Calculated properties

At the r²SCAN level, LiS2Sb (Cc, monoclinic) shows a m_e* of 0.33 m_e. At the r2SCAN+rVV10 level, HInSSi (P21/m, monoclinic) shows a m_e* of 0.42 m_e. According to r2SCAN+rVV10, HfSe3Tl2 (P21/m, monoclinic) has a m_e* of 0.78 m_e. According to r²SCAN, ottemannite Sn2S3 (Pnma) has a m_e* of 0.57 m_e. According to r2SCAN+rVV10, paraelectric lithium tantalate has a m_e* of 0.68 m_e. According to r²SCAN, CdHfO6SnSr (R3, rhombohedral) has a m_e* of 0.36 m_e. According to r2SCAN+rVV10, S3SbTl3 (R3m, rhombohedral) has a m_e* of 0.51 m_e. Experiment gives it an electron mass of 0.12 m_e (10 K, from exciton line shapes in wavelength-modulated reflection). According to r²SCAN, GaO4ScZn (R3m, rhombohedral) has a m_e* of 0.37 m_e. At the r2SCAN+rVV10 level, AsCdI2La (R3m, rhombohedral) shows a m_e* of 1.31 m_e. At the r2SCAN+D4 level, BrIZn (Pmmn, orthorhombic) shows a m_e* of 0.29 m_e. According to r2SCAN+D4, bismuth sulfoiodide (Pmmn, orthorhombic) has a m_e* of 0.23 m_e. At the r²SCAN level, sodium thioantimonite (P213, cubic) shows a m_e* of 1.18 m_e. According to r2SCAN+D4, BrNbSe (R3m, rhombohedral) has a m_e* of 0.78 m_e. According to r2SCAN+rVV10, HgMgO2 (R-3m, rhombohedral) has a m_e* of 0.46 m_e. According to r2SCAN+rVV10, Ge3MnTe4 (P3m1, trigonal) has a m_e* of 0.58 m_e. According to r²SCAN, GeO6SrTe (P312, trigonal) has a m_e* of 0.49 m_e. At the r²SCAN level, Ga3SbSe2Br2 (Imm2) shows a m_e* of 0.37 m_e. According to r2SCAN+rVV10, silver aluminum telluride (P-4m2, tetragonal) has a m_e* of 0.16 m_e. According to r2SCAN+rVV10, sodium bismuth sulfide (P4/nmm, tetragonal) has a m_e* of 0.19 m_e. At the r2SCAN+rVV10 level, LiMnSb (F-43m, cubic) shows a m_e* of 0.79 m_e. At the r2SCAN+rVV10 level, Bi2Sn2Te5 (P-3m1, trigonal) shows a m_e* of 0.22 m_e. At the r2SCAN+rVV10 level, Sr2ZnO2Cl2 (I4/mmm) shows a m_e* of 0.43 m_e. According to r²SCAN, GaO6TeY (P312, trigonal) has a m_e* of 0.50 m_e. According to r²SCAN, AgH2PSe2 (C2/m, monoclinic) has a m_e* of 0.51 m_e.